DFT results

formula  space group  case  method  mean atomic volume [Å³/atom]  lab value
Mg2Cd2TeSe3  R3m  -  PET-OMat-S (machine-learned potential)  30.1  -
MgLaLuO4  I4mm, no. 107  -  PBEsol  12.4  -
AlAs  -  (001) biaxial strain, ε = +1.5%  PBE  23.9  unstrained AlAs (F-43m): volume = 22.67 Å³/atom (diffraction)
FeCuPdNi  Pmm2, no. 25  -  MACE-MPA-0 (machine-learned potential)  12.8  -
ordered Ge0.5Si0.5O2  Pnc2, no. 30  -  r2SCAN  8.4  -
ordered Sn0.25Si0.25Ge0.5  P6_3mc, no. 186  (0001) biaxial strain, ε = -0.8%  PBEsol  24.6  -
ordered Hf0.25Zr0.25Ti0.5O2  Pm, no. 6  -1% axial strain in the [001] direction  PBEsol  18.6  -
SnSe2  P6_222, no. 180  -  PBE  43.2  SnSe2 (P-3m1): volume = 25.64 Å³/atom (diffraction)
GaBN2  R3m, no. 160  -  PET-OMat-S (machine-learned potential)  8.8  -
Zr3Ta3Sn4  Amm2, no. 38  -  PET-OMat-S (machine-learned potential)  21.3  -
Tm2Co3Ga9  Cmcm, no. 63  -  PBE  15.7  -
VTiCoSi2  I-4m2, no. 119  -  PBE  14.2  -